DFT results

1. Li2BaSiTe4 (I-42m), (100) surface, 7.5 Å film: PBEsol calculated E$_{g}$^dir 1.694 eV
2. Fr4OCl2 (I4/mmm), (100) surface, 8.7 Å film: HSE06 calculated E$_{g}$^dir 1.048 eV
3. rhombohedral cesium hexafluoroaurate(V) (R$\bar{3}$), (11$\bar{2}$0) surface, t$_{film}$ = 11.9 Å: r2SCAN+SOC calculated E$_{g}$^dir 2.724 eV
4. trigonal Sc$_{2}$Zn$_{2}$O$_{5}$(10$\bar{1}$0) surface (P$\bar{3}$m1), t$_{film}$ = 11.0 Å: r²SCAN calculated E$_{g}$^dir 2.672 eV
5. NaReO4 (I41/a), (001) surface, 11.5 Å film: HSE06@PBE calculated E$_{g}$^dir 5.166 eV
6. monoclinic RbTlCdSe$_{2}$(010) surface (C2/m), t$_{film}$ = 6.6 Å: r²SCAN calculated E$_{g}$^dir 1.967 eV
7. hexagonal baria(10$\bar{1}$0) surface (P6$_{3}$/mmc), t$_{film}$ = 11.7 Å: r2SCAN+D3(BJ)-ATM calculated E$_{g}$^dir 2.175 eV [expt.: bulk BaO (NaCl type, Fm-3m): smallest direct gap = 3.98 eV (single crystal, 2 K, direct gap at X point)]
8. Li4OBr2 (I4/mmm), (100) surface, 9.7 Å film: HSE12s calculated E$_{g}$^dir 5.250 eV
9. trigonal SrSn$_{2}$Te$_{3}$(11$\bar{2}$0) surface (P$\bar{3}$m1), t$_{film}$ = 11.3 Å: HISS calculated E$_{g}$^dir 0.904 eV
10. orthorhombic strontium molybdate(VI) (Cmcm), (100) surface, t$_{film}$ = 7.6 Å: HSE06 calculated E$_{g}$^dir 5.891 eV
11. Li$_{2}$TlCl$_{3}$, (010)-oriented film, about 8 Å thick, orientation given in the ordered crystal's axes, with cesium in place of the outermost thallium: GW (G₀W₀@r2SCAN) (remark: doubtful) calculated E$_{g}$^dir 7.295 eV
12. monoclinic ordered Hf$_{0.6}$Zr$_{0.4}$S$_{0.4}$Se$_{1.6}$ (Cm), isolated sheet, 2-layer: LDA calculated E$_{g}$^dir 0.573 eV
13. tetragonal Tl$_{2}$HgSiSe$_{4}$(100) surface (I$\bar{4}$2m), t$_{film}$ = 11.9 Å: r2SCAN+rVV10 calculated E$_{g}$^dir 1.303 eV
14. MgAgP (F-43m), (110) surface, 8.6 Å film: HSE12s calculated E$_{g}$^dir 0.798 eV
15. rhombohedral KAgF$_{6}$ (R$\bar{3}$m): mBEEF calculated E$_{g}$^dir 2.164 eV
16. orthorhombic AlB$_{2}$PAs$_{2}$(100) surface (Imm2), t$_{film}$ = 5.3 Å: HSE12s calculated E$_{g}$^dir 0.520 eV
17. Rb2HgO2 (I4/mmm), (110) surface, 5.8 Å film: HSE06 calculated E$_{g}$^dir 3.405 eV
18. CaAl$_{2}$Se$_{4}$, (100)-oriented film, about 7 Å thick, orientation given in the ordered crystal's axes, with sulfur in place of the outermost selenium: PBEsol+D3(BJ) calculated E$_{g}$^dir 3.173 eV
19. monoclinic ordered Mg$_{0.4}$Zn$_{0.6}$S$_{0.2}$Se$_{0.8}$(010) surface (Cm), t$_{film}$ = 4.0 Å: HSEsol calculated E$_{g}$^dir 3.746 eV
20. Ca2NH (R-3m), (11-20) surface, 10.6 Å film: HSE06 calculated E$_{g}$^dir 2.014 eV
21. Ga3Al2N2As3 (R3m), (11-20) surface, 7.3 Å film: LDA calculated E$_{g}$^dir 1.137 eV
22. Ca2Cu2AsSb (P-6m2), (11-20) surface, 4.3 Å film: HSE06 calculated E$_{g}$^dir 1.593 eV
23. Si3Ge2Sn (Cm), (010) surface, 6.0 Å film, hydrogen-capped: HSE06 calculated E$_{g}$^dir 1.961 eV, γ (relative to bulk and molecular H$_{2}$) 0.187 J m-2
24. tetragonal PbB$_{2}$Se$_{4}$(100) surface (I422), t$_{film}$ = 7.4 Å: GW (G₀W₀@r2SCAN) calculated E$_{g}$^dir 2.878 eV
25. orthorhombic ordered Mg$_{0.4}$Cd$_{0.2}$Zn$_{0.4}$Se(100) surface (Imm2), t$_{film}$ = 8.2 Å: HISS calculated E$_{g}$^dir 3.439 eV
26. tetragonal ordered Ga$_{0.4}$Al$_{0.6}$Sb (I$\bar{4}$m2): HISS calculated E$_{g}$^dir 1.694 eV
27. monoclinic ordered Cd$_{0.75}$Hg$_{0.25}$Se$_{0.25}$Te$_{0.75}$(010) surface (Cm), t$_{film}$ = 11.3 Å: HISS calculated E$_{g}$^dir 1.935 eV
28. rhombohedral ordered Cd$_{0.8}$Hg$_{0.2}$S$_{0.2}$Te$_{0.8}$ (R3m): HSE06 calculated E$_{g}$^dir 0.724 eV
29. monoclinic Rb$_{2}$ZrCl$_{4}$Br$_{2}$(010) surface (C2/m), t$_{film}$ = 7.2 Å: HSEsol calculated E$_{g}$^dir 4.575 eV [expt.: bulk Rb2ZrCl4Br2 (alloy, Fm-3m): optical gap = 3.78 eV (optical band gap)]
30. monoclinic ordered Cd$_{0.2}$Hg$_{0.2}$Zn$_{0.6}$Te(010) surface (Cm), t$_{film}$ = 4.4 Å: HSE06 calculated E$_{g}$^dir 2.766 eV
31. orthorhombic InGaSe$_{3}$ (Cmc2$_{1}$), isolated sheet, 2-layer: N12 calculated E$_{g}$^dir 1.159 eV
32. LiYF4 (I41/a): HSE06 calculated E$_{g}$^dir 10.29 eV [expt.: band gap = 10.0 eV (scheelite)]